When Mg2TeSe (Pmc21) is calculated with LMBJ, the calculated band-gap energy is 3.32 eV.
When IrSbTe (P213) is calculated with GW (G0W0@r2SCAN), the calculated band-gap energy is 0.94 eV.
When Ba2HfZrO6 (P4/mmm) ((001) biaxial strain, ε = -2.4%) is calculated with DD-RSH-CAM, the calculated band-gap energy is 5.93 eV.
When Zn8S7Se (P3m1) is calculated with r2SCAN, the calculated band-gap energy is 2.19 eV.
Measurements on ScVO4 (I41/amd) at ambient pressure find an optical gap of 3.49 eV (77 K, lowest band of the luminescence excitation spectrum). We ran HISS on zircon-type ScVO4 (at 8 gigapascals) and found that its calculated band-gap energy is 5.12 eV.
When BaPdZn2Si (I4mm) (+4.5% shear deformation between [110] and [001]) is calculated with rVV10, the calculated band-gap energy is 0.00 eV.
We ran HSE06 on MgSc2SeS2Te (P1) and found that its calculated band-gap energy is 2.51 eV.
Experiment gives unstrained GaN (wurtzite, P63mc) a band gap of 3.42 eV. We ran PBEsol+D3 on GaN (uniaxially strained by -1.2% along [1-100]) and found that its calculated band-gap energy is 1.92 eV.
We ran BEEF-vdW on Ca2Ga3Al (Cm) and found that its calculated band-gap energy is 0.00 eV.
Experimentally, TaGeSi (phase not stated) has a band gap of 0 eV (metallic, no gap). When TaGeSi (Fdd2) is calculated with HSE03, the calculated band-gap energy is 0.00 eV.
When Sn2SiS2Se4 (P3m1) is calculated with HISS, the calculated band-gap energy is 1.05 eV.
When In4NAs3 (R3m) ((0001) biaxial strain, ε = -0.8%) is calculated with PBEsol, the calculated band-gap energy is 0.00 eV.
Experiment gives CaTe (Fm-3m) an optical gap of 4.1 eV. When rock-salt CaTe (Fm-3m) is calculated with LDA, the calculated band-gap energy is 1.23 eV.
We ran HISS on AgCu5 (Cmmm) and found that its calculated band-gap energy is 0.00 eV.
When NaIBr2 (P63/mmc) is calculated with HISS, the calculated band-gap energy is 2.85 eV.
When TiMo2NbC2 (Pm) is calculated with PBEsol, the calculated band-gap energy is 0.00 eV.
When TiTaNb (I4mm) is calculated with HSE06, the calculated band-gap energy is 0.00 eV.
When CsRbH2Se2 (P1) is calculated with r2SCAN, the calculated band-gap energy is 3.12 eV.
In experiments on unstrained Cu3SbS4 (famatinite, I-42m), the band gap is 0.74 eV (298 K). We ran r2SCAN+rVV10 on Cu3SbS4 (P-43m) (+2.4% uniaxial strain along [111]) and found that its calculated band-gap energy is 0.00 eV.
When CaCu2SiP (I4mm) is calculated with HSE06, the calculated band-gap energy is 0.00 eV.
We ran r2SCAN on pyrite-type GeN2 (Pa-3) (at 15 GPa) and found that its calculated band-gap energy is 3.51 eV.
We ran PBEsol on Ga3AsBi2 (Cmc21) and found that its calculated band-gap energy is 0.00 eV.
Experiment gives unstrained SnO2 (tetragonal, P42/mnm) a band gap of 3.6 eV. We ran HISS on rutile SnO2 (P42/mnm) (+1.5% biaxial (100) strain at constant perpendicular cell length) and found that its calculated band-gap energy is 3.98 eV.
When HfTiWCu (Imm2) is calculated with HSE06, the calculated band-gap energy is 0.00 eV.